DFT results

## melilite-type distrontium zinc disilicate, (110) surface plane
r2SCAN meta-GGA results
surface energy: 1.23 J m⁻²

## La2Rh2Br (P63/mmc)
r2SCAN+rVV10 results
cell volume per atom: 26.6 Å³ per atom

## W$_{2}$B (tungsten hemiboride) (No. 140)
GGA-PBE results
net magnetization: 0.00 μ_B/atom

## antifluorite Na2S (Fm-3m)
r2SCAN meta-GGA results
cell volume per atom: 23.0 Å³ per atom
experiment: volume 23.39 Å³/atom (diffraction)